Computed values

compound & space group & system & measured & method & remark & result \\
\hline
tetragonal Sc$_{5}$GeTe$_{4}$(310) surface & I4/m & - & - & r2SCAN+rVV10 & - & work function 3.52 eV \\
Ga10Ge2O19 & Pm & - & - & DFT (r2SCAN) & - & electronic permittivity by r2SCAN 3.27 \\
scheelite-type sodium dysprosium double tungstate & I$\bar{4}$ & - & - & hybrid DFT (HSE06) & 4f levels left out & calculated least direct gap 5.44 eV \\
orthorhombic La$_{2}$Ni$_{2}$Ag & Cmmm & - & - & r2SCAN+rVV10 & - & formation energy -0.28 eV/atom \\
cubic Y$_{3}$MgO(221) surface & Pm$\bar{3}$m & - & - & DFT (r2SCAN) & - & work function 3.34 eV \\
monoclinic Sc$_{5}$S$_{7}$ & C2/m & - & - & r2SCAN+rVV10 & - & shear modulus 49 GPa; Young's modulus 126 GPa \\
cubic CaCu$_{3}$O$_{4}$ & Pm$\bar{3}$n & - & - & r2SCAN+U & - & calculated gap's slope with the logarithm of the volume -0.06 eV; gap's slope with pressure 0.4 meV per GPa; calculated least direct gap's slope with the logarithm of the volume -0.44 eV; growth of the moments for 1% more volume 0.10 % \\
rhombohedral ordered Ga$_{0.25}$Al$_{1.75}$O$_{3}$ & R$\bar{3}$ & interstitial C & - & r2SCAN, against HSE06's band edges & - & defect's donor level, below the conduction-band bottom 3.56 eV; defect's acceptor level, above the valence-band top 4.62 eV; defect's deepest level, from the nearer band edge 3.56 eV \\
siliceous ferrierite (SiO2) & Immm & - & SiO2 (P3221): volume = 12.55 Å³/atom (diffraction) & DFT (r2SCAN) & - & volume 18.8 Å³/atom \\
orthorhombic caesium tungstate (Cs$_{2}$WO$_{4}$) & Pnma & (102) face & - & r2SCAN+rVV10 & - & surface energy 0.32 J/m2 \\
monoclinic Zn$_{2}$Sn$_{2}$Sb$_{3}$P & C2 & interstitial O & - & r2SCAN+rVV10 & - & binding energy of one added O atom 1.81 eV; volume that one added O atom takes up 17.1 Å³; change of the cell's net moment with one O atom added 0.00 μB \\
L12-ordered CoPt$_{3}$(111) surface & - & - & - & r2SCAN+rVV10 & - & surface energy 2.12 J/m2 \\
tetragonal HfTa$_{2}$N & P4/nmm & - & - & DFT (r2SCAN) & - & shear modulus 84 GPa; Young's modulus 225 GPa \\
triclinic ordered Sn$_{0.2}$Ge$_{0.8}$O$_{2}$ & P$\bar{1}$ & - & - & hybrid DFT (HSE06) & - & volume 9.8 Å³/atom \\
orthorhombic Mg$_{5}$ZrPd$_{6}$(015) surface & Immm & - & - & DFT (r2SCAN) & - & surface energy 1.34 J/m2 \\
tetragonal AgAl$_{3}$As$_{2}$Te$_{2}$ & P$\bar{4}$m2 & - & - & DD-RSH-CAM with spin-orbit coupling & - & calculated band gap 1.68 eV \\